Computed values

We ran mBEEF on Mg$_{7}$Se$_{6}$Te (R3m, rhombohedral) and found that its directional harmonic mean hole mass ⟨1/m$_{h}$*⟩⁻¹ is 0.566 m_0.
We ran optB88-vdW on Cu2HfP2 (P-3m1) (-0.5% biaxial strain in the (0001) plane) and found that its near-Fermi-level density of states (DOS, window half-width ≈ 0.2 eV) is 0.127 states/eV per atom, its elastic strain energy is 0.658 meV/atom and its ⟨σ$_{∥}$⟩ (tension positive) is -1.296 GPa.
We ran optB88-vdW on SiH4 (I-43m) and found that its ΔH$_{f}$ is -0.06 eV atom⁻¹.
When Sc$_{3}$CuGa$_{3}$Ge$_{2}$ (P-62m, hexagonal) is calculated with MACE-MPA-0 (machine-learned potential), the bulk modulus is 95 GPa.
When PtSeS (P2/m, monoclinic) (P2/m atomic arrangement with 58% mixed pairs) is calculated with rev-vdW-DF2, the volume is 20.4 Å³ per atom.
When ZnInGeAs$_{3}$ (Cm, monoclinic) is calculated with MACE-MPA-0 (machine-learned potential), the lowest zone-centre optic mode frequency (negative when imaginary) is 59.45 cm-1.
When ordered Zn$_{0.2}$Cd$_{0.2}$Hg$_{0.6}$S$_{0.4}$Te$_{0.6}$ (Pm, monoclinic) is calculated with r2SCAN meta-GGA, the d$_{min}$(S–first shell) is 2.323 Å and the first-shell S bond distance (max.) is 2.721 Å.
We ran HSE06 hybrid DFT on NaPbLaBr6 (P3) and found that its mass density is 5.336 g/cm^3, its mean nearest-neighbour distance is 3.072 Å, its lattice parameter along the a axis is 8.074 Å, its c is 4.677 Å and its average distance from the Pb site to its 9 nearest neighbors is 3.232 Å.
We ran mBEEF on Cr$_{3}$FeAl$_{4}$ (P4/mmm, tetragonal) (remark: not the ground state) and found that its volume is 13.4 Å³ per atom.
We ran SCAN on Fe$_{6}$GaGe (P-6m2, hexagonal) (remark: doubtful: it includes the strain energy of another functional's geometry) and found that its ΔH$_{f}$ is -0.14 eV atom⁻¹.
When Li$_{4}$Sr$_{4}$Bi$_{3}$Sb (I4mm, tetragonal) (+0.75% [100] uniaxial strain) is calculated with HSE06 hybrid DFT, the c is 14.95 Å, the mass density is 5.383 g/cm^3, the mean nearest-neighbour distance is 3.069 Å, the d$_{min}$(Sb–first shell) is 2.894 Å, the first-shell Sb bond distance (max.) is 2.894 Å and the mean strain normal to the load axis is -0.192 %.
When yttrium disilicate (Y$_{2}$Si$_{2}$O$_{7}$) (C2/m, monoclinic) (in the unit cell of La$_{2}$Si$_{2}$O$_{7}$) is calculated with MS1, the calculated smallest direct gap is 4.804 eV.
We ran HSEsol on Hf2PtS4Te2 (P3m1) (on the lattice of Hf2ZrS4Te2) and found that its calculated band gap E$_{g}$ is 0.00 eV.
When LaCe$_{2}$In$_{2}$ (Imm2, orthorhombic) is calculated with DFT (PBEsol), the first-shell La bond distance (max.) is 3.846 Å.
We ran WC on Ga$_{2}$AlAs$_{2}$P (P3m1, trigonal) and found that its ΔH$_{f}$ is -0.37 eV atom⁻¹.
We ran DFT (PBEsol) on Sc$_{3}$CoAu$_{2}$ (P4/mmm, tetragonal) and found that its near-Fermi-level density of states (DOS, window half-width ≈ 0.2 eV) is 0.730 states/eV per atom, its DOS spin polarization near E$_{F}$ is 6.32 %, its largest single-site spin moment (m$_{max}$) is 0.674 Bohr magnetons, its uniaxial magnetocrystalline anisotropy constant K$_{u}$ (positive for easy axis) is 0.010 MJ/m³ and its m$_{L}$ (most magnetic element) is 0.044 Bohr magnetons.
When Hf2SnO (Cc) is calculated with r2SCAN meta-GGA, the near-Fermi-level density of states (DOS, window half-width ≈ 0.2 eV) is 0.235 states/eV per atom, the G$_{VRH}$ is 49.97 GPa, the Hill Young's modulus E$_{H}$ is 133.5 GPa, the Hill-averaged Poisson ratio is 0.336, the longitudinal acoustic velocity (polycrystalline average) is 4.243 km s⁻¹ and the transverse sound velocity v$_{t}$ of the polycrystalline aggregate is 2.110 km s⁻¹.
We ran MACE-MPA-0 (machine-learned potential) on V$_{3}$SnO$_{8}$ (P2, monoclinic) (+2.25% (100) biaxial strain, out-of-plane dimension fixed) and found that its elastic strain energy is 12.62 meV/atom and its ⟨σ$_{∥}$⟩ (tension positive) is 7.932 GPa.
We ran PET-OMAD-S (machine-learned potential) on V$_{5}$Pd (C2/m, monoclinic) and found that its bulk modulus is 188 GPa.
We ran r2SCAN meta-GGA on HfMn$_{3}$Mg$_{8}$ (P3m1, trigonal) and found that its mass density is 3.548 g/cm^3, its mean nearest-neighbour distance is 2.884 Å, its lattice parameter along the a axis is 5.627 Å, its c is 9.176 Å and its mean first-shell distance ⟨R⟩ for the Mg site is 3.026 Å.
When La$_{3}$Rh$_{2}$NiSn$_{3}$ (P-62m, hexagonal) is calculated with MACE-MPA-0 (machine-learned potential) (remark: without LO-TO splitting), the highest phonon wavenumber at q = 0 (without LO–TO splitting) is 174 cm-1.
When Co4Pd5In (P4/mmm) is calculated with r2SCAN meta-GGA, the transverse sound velocity v$_{t}$ of the polycrystalline aggregate is 2.433 km s⁻¹ and the Debye temperature derived from elastic moduli is 335.9 K.
When Ba$_{3}$Co (Cmmm, orthorhombic) is calculated with DFT (PBEsol), the volume is 43.3 Å³ per atom.
When FeCo$_{5}$Cd$_{2}$ (I4/mmm, tetragonal) is calculated with MACE-MPA-0 (machine-learned potential), the G$_{VRH}$ is 58.83 GPa, the Hill Young's modulus E$_{H}$ is 155.9 GPa, the C11 is 250.0 GPa, the C12 is 74.00 GPa, the C13 is 133.0 GPa and the C33 is 162.5 GPa.
We ran PET-OMat-S (machine-learned potential) on Ti$_{2}$CoAl$_{4}$ (Cm, monoclinic) (remark: without LO-TO splitting) and found that its highest phonon wavenumber at q = 0 (without LO–TO splitting) is 342 cm-1.
When Br (Cmce) (at 2 GPa) is calculated with DFT-LDA, the volume is 25.2 Å³ per atom. In experiments on Br (Cmce) at ambient pressure, the volume is 32.57 Å³/atom (123 K, diffraction).
When Al4SnC2Se (P-6m2) (on the lattice of Sc4SnC2Se) is calculated with rSCAN, the near-Fermi-level density of states (DOS, window half-width ≈ 0.2 eV) is 0.195 states/eV per atom.
When TaCo4Au (F-43m) (spins alternating (001) planes) is calculated with r2SCAN meta-GGA (remark: doubtful), the magnetic moment per atom is 0.00 μ_B/atom.
When Sc$_{3}$IrRhGa (I4/mmm, tetragonal) is calculated with r2SCAN meta-GGA, the mass density is 7.969 g/cm^3, the mean nearest-neighbour distance is 2.798 Å, the lattice parameter along the a axis is 4.607 Å, the c is 19.62 Å and the average distance from the Ga site to its 12 nearest neighbors is 3.009 Å.
When HfSnPtS$_{6}$ (P-31c, trigonal) is calculated with HSE06 hybrid DFT, the calculated smallest direct gap is 2.378 eV.
We ran PBE0@PBE on ordered Ge$_{0.5}$Si$_{0.5}$O$_{2}$ (Cc, monoclinic) and found that its calculated band gap E$_{g}$ is 7.12 eV.
We ran DFT (PBEsol) on Cd$_{2}$Al (Immm, orthorhombic) (in the unit cell of Ag$_{2}$Al) (remark: doubtful: a control may not isolate what it is meant to, or may not be quite as described) and found that its near-Fermi-level density of states (DOS, window half-width ≈ 0.4 eV) is 0.394 states/eV per atom.